{"formula": "Al2NbTi", "sg": "R-3m, no. 166", "xc": "PBE", "mean density of states in a window of roughly ±0.2 eV centred on EF [states/eV per atom]": 0.939, "Fermi velocity averaged over the Fermi surface [10⁵ m/s]": 2.876, "Drude plasma energy ħω_p averaged over directions [eV]": 4.102, "ab-plane unscreened plasma frequency [eV]": 4.205, "Drude plasma energy ħω_p along the c axis [eV]": 3.888, "orientationally averaged ρλ figure of merit [10⁻¹⁶ Ω m²]": 10.57}
{"formula": "CdCl2", "case": "freestanding sheet", "xc": "vdW-DF2", "calculated energy gap [eV]": 3.59}
{"formula": "Ca2PbSnO6", "sg": "P4/mmm", "xc": "SevenNet-l3i5 (machine-learned potential)", "remark": "without LO-TO splitting", "top zone-centre optical mode [cm⁻¹]": 713}
{"formula": "Sb4Se5S", "case": "sheet", "xc": "PBEsol", "ionization energy [eV]": 5.72}
{"formula": "ordered HgTe0.5S0.5", "sg": "P-4m2, no. 115", "case": "in the unit cell of Cd2TeS", "xc": "r2SCAN", "calculated energy gap [eV]": 0.00}
{"formula": "In2ZrN2S2", "sg": "P-6m2", "case": "at 2 GPa", "xc": "PBE", "V/N [Å3/atom]": 17.8}
{"formula": "NbTaCN", "sg": "R3m, no. 160", "case": "(10-10) plane strained biaxially by +2%", "xc": "PBE", "V/N [Å3/atom]": 11.4}
{"formula": "Hg3Se2Te", "sg": "Imm2, no. 44", "xc": "SevenNet-l3i5 (machine-learned potential)", "E_form [eV/atom]": -0.19}
{"formula": "Hf2VRh", "sg": "P4/mmm", "case": "P4/mmm order with 67% unlike pairs", "xc": "PBEsol", "magnetic moment per atom [μB per atom]": 0.43}
{"formula": "ordered GaTe0.5Se0.5", "sg": "P-3m1, no. 164", "case": "uniaxial [0001] strain of -3.6%, laterally clamped", "xc": "PBE+D3(BJ)", "lowest zone-centre optic mode frequency (negative when imaginary) [cm⁻¹]": 26.13}
{"formula": "TaZr", "sg": "P-3m1, no. 164", "xc": "PBE+D3(BJ)-ATM+SOC", "calculated energy gap [eV]": 0.00}
{"formula": "NiPdSn8", "sg": "C222", "xc": "RPBE", "remark": "doubtful: it includes the strain energy of another functional's geometry", "E_form [eV/atom]": -0.09}
{"formula": "GaAlPAs", "sg": "R3m", "xc": "MACE-MPA-0 (machine-learned potential)", "V/N [Å3/atom]": 22.1}
{"formula": "InTlSe3", "sg": "R3m, no. 160", "xc": "PBE", "remark": "doubtful", "mean density of states in a window of roughly ±0.2 eV centred on EF [states/eV per atom]": 0.200}
{"formula": "Hf2SrBaO6", "sg": "Cmmm, no. 65", "xc": "r2SCAN", "remark": "doubtful: it includes the strain energy of another functional's geometry", "E_form [eV/atom]": -3.73}
{"formula": "Sc4YAlN6", "sg": "C2", "xc": "HSE03", "calculated min. direct gap [eV]": 1.995}
{"formula": "MoW3S2Se6", "sg": "P3m1, no. 156", "case": "(0001) plane strained biaxially by -1.6%", "xc": "PBE+D3(BJ)", "remark": "doubtful", "hole effective mass mh* harmonically averaged over directions [m_e]": 0.728}
{"formula": "GaYO3", "sg": "C2/m, no. 12", "xc": "MACE-MPA-0 (machine-learned potential)", "lowest zone-centre optic mode frequency (negative when imaginary) [cm⁻¹]": -104.2}
{"formula": "trigonal Se", "xc": "PBE+D3(BJ)", "V/N [Å3/atom]": 24.4, "expt.": "volume = 27.10 Å³/atom (diffraction)"}
{"formula": "CdGeAs2", "sg": "I-42d, no. 122", "case": "in the unit cell of CdSiAs2", "xc": "PBEsol", "remark": "without LO-TO splitting", "top zone-centre optical mode [cm⁻¹]": 280, "expt.": "CdGeAs2 (I-42d): highest zone-centre phonon = 274 cm⁻¹ (at room temperature, by Raman scattering, on a slice of an ingot)"}
{"formula": "NiCl2", "sg": "C2/m, no. 12", "xc": "rev-vdW-DF2", "remark": "not the ground state", "V/N [Å3/atom]": 19.5, "expt.": "NiCl2 (R-3m): volume = 20.31 Å³/atom (diffraction)"}
{"formula": "ordered Si0.5Ge2.5N4", "sg": "Pm, no. 6", "case": "ε_[010] = -1%, uniaxial", "xc": "HSE06@PBE", "calculated min. direct gap [eV]": 4.053}
{"formula": "Ga3In2AlAs6", "sg": "Cm, no. 8", "xc": "HSE06@PBE", "calculated energy gap [eV]": 0.79}
{"formula": "Al5BN6", "sg": "P3m1, no. 156", "case": "pressure: 7.5 GPa", "xc": "PBE0@PBE", "calculated energy gap [eV]": 6.57}
{"formula": "NiMoSi", "sg": "F-43m, no. 216", "xc": "r2SCAN", "V/N [Å3/atom]": 14.5}
{"formula": "Ti3Sb", "sg": "Pm-3n", "xc": "PBE", "a [Å]": 5.220, "mass density [g/cm³]": 6.198, "mean distance to the closest neighbouring atom [Å]": 2.687, "expt.": "a = 5.223 Å (polycrystal, 295 K, powder X-ray diffraction)"}
{"formula": "ZnSiO3", "sg": "C2/m, no. 12", "xc": "PBE", "V/N [Å3/atom]": 9.9, "expt.": "ZnSiO3 (C2/c): volume = 11.05 Å³/atom (diffraction)"}
{"formula": "InVO3", "sg": "R3c", "case": "-3.6% uniaxial strain along [0001]", "xc": "WC", "magnetic moment per atom [μB per atom]": 0.39}
{"formula": "ordered WSe0.5Te1.5", "sg": "P3m1, no. 156", "case": "(0001) plane strained biaxially by -2.4%", "xc": "rev-vdW-DF2", "a [Å]": 3.402, "unit cell dimension c [Å]": 14.04, "mass density [g/cm³]": 9.790, "mean distance to the closest neighbouring atom [Å]": 2.668, "minimum distance from Se to its nearest neighbors [Å]": 2.555, "maximum first-shell bond length around selenium [Å]": 2.555}
{"formula": "blue gold (In2Au)", "case": "(001) plane strained biaxially by -0.5%", "xc": "PBEsol", "calculated energy gap [eV]": 0.00, "expt.": "unstrained In2Au (Fm-3m): band gap = 0 eV (a metal, no gap)"}
{"formula": "AgZr2", "sg": "I4/mmm, no. 139", "case": "ε_[100] = +1%, uniaxial", "xc": "MACE-MPA-0 (machine-learned potential)", "strain energy per atom [meV per atom]": 0.453, "uniaxial normal stress (compression negative) [GPa]": 0.684}
{"formula": "InGa2N3", "sg": "I-4m2", "case": "-1% uniaxial strain along [001]", "xc": "PBEsol", "V/N [Å3/atom]": 12.6}